Simulation summary

Crystal, Symmetry, Case, Functional, Mean atomic volume [Å^3/atom], measured
Ge2Si, I4/mmm, -, GFN1-xTB (tight binding), 21.1, -
YSc2In2N5, Cm, +2% biaxial strain in the (001) plane, SevenNet-0 (machine-learned potential), 13.1, -
InGa2N3, R3, -, AM05, 12.9, -
rock salt zinc monoxide, -, -, PBE+U, 10.1, ZnO (P63mc): volume 11.80 Å³/atom (diffraction)
GaInSeTe, R3m, +2.4% (0001) biaxial strain, RPBE+D3, 31.6, -
InB2AlP4, Amm2, +2% uniaxial strain along [001], PBEsol, 16.7, -
GeSi4C5, Cm, -1.5% uniaxial deformation along [010], PBE, 10.7, -
InGaAlP3, P3m1, -, PBE, 22.7, -
Mn4CaEuP4, P2/m, -0.8% (001) biaxial strain, MACE-MPA-0 (machine-learned potential), 16.9, -
RuHfSn2O6, P4/mmm, pressure: 4 GPa, SevenNet-l3i5 (machine-learned potential), 13.0, -
Ta3Hf2C5, R-3m, -1% uniaxial deformation along [1-100], PBEsol, 11.4, -
Ta2SrNaO6, Cmmm, -, PET-OMAD-S (machine-learned potential), 12.6, -